1. LaKTe2 (space group No. 166): DFT-HSE06 calculated smallest direct gap 2.836 eV
2. GaBAs2 (space group P-4m2): LDA (VWN) calculated smallest direct gap 0.630 eV
3. ordered In0.5Ga0.5N (space group No. 115): HSE03 calculated smallest direct gap 1.220 eV; vs lab value: In0.5Ga0.5N (alloy, wurtzite, P63mc): band gap 1.75 eV (film, 295 K, optical absorption)
4. AgHF2 (silver hydrogen fluoride) (space group No. 166): HSE06@PBE calculated smallest direct gap 3.527 eV
5. rock-salt NaF (space group Fm-3m), +1% biaxial strain in the (001) plane, other dimensions held: HSE06@PBE calculated smallest direct gap 8.318 eV; vs lab value: unstrained NaF (NaCl structure, Fm-3m): band gap 11.6 eV
6. MgZnO2 (space group P-6m2), +2% biaxial strain in the (0001) plane, other dimensions held: HSE06@PBE calculated smallest direct gap 3.685 eV; vs lab value: MgZnO2 (alloy, P63mc): band gap 4.5 eV (film)
7. FeP2 (space group Pnnm), on the lattice of RuP2: PBE0 calculated smallest direct gap 2.313 eV
8. ordered Sn0.25Si0.75 (space group No. 115): DFT-PBEsol (remark: doubtful: the gap is so narrow that the bands may be crossed or inverted) calculated smallest direct gap 0.406 eV
9. cubic cadmium(II) sulfide (space group No. 216), at 4 GPa: DFT-r2SCAN calculated smallest direct gap 1.641 eV; vs lab value: CdS (sphalerite, F-43m) at ambient pressure: band gap 2.42 eV (298 K)
10. CuAu-ordered GaP0.5As0.5, biaxial ε∥ = -3%, (001) plane: GW (G0W0@PBE) calculated smallest direct gap 2.095 eV; vs lab value: GaP0.5As0.5 (alloy, F-43m): smallest direct gap 2.04 eV (polycrystal, 1e+17 carriers per cm³, 300 K, electroreflectance)
11. InAl2NAs2 (space group I-4m2), -1% biaxial strain in the (001) plane: DFT-HSE06 calculated smallest direct gap 0.178 eV
12. wurtzite beryllium telluride: GW (G0W0@PBE) calculated smallest direct gap 3.815 eV; vs lab value: BeTe (zinc blende, F-43m): smallest direct gap 4.1 eV (300 K, optical reflection)
13. rhombohedral BaTiO3 (space group R3m), +1.5% uniaxial strain along [0001]: DFT-HSE06 calculated smallest direct gap 4.166 eV; vs lab value: unstrained BaTiO3 (tetragonal, P4mm): smallest direct gap 3.13 eV (single crystal, 298 K, from k^2 extrapolation, optical absorption edge)
14. GaSb (gallium(III) antimonide), at 6 GPa: DFT-PBEsol calculated smallest direct gap 0.696 eV; vs lab value: GaSb (F-43m) at ambient pressure: band gap 0.67 eV
15. ordered Hg0.5Mg0.5Se0.5Te0.5 (space group No. 25): TASK calculated smallest direct gap 1.558 eV
16. half-Heusler NiTiSi: DFT-HSE06 calculated smallest direct gap 1.796 eV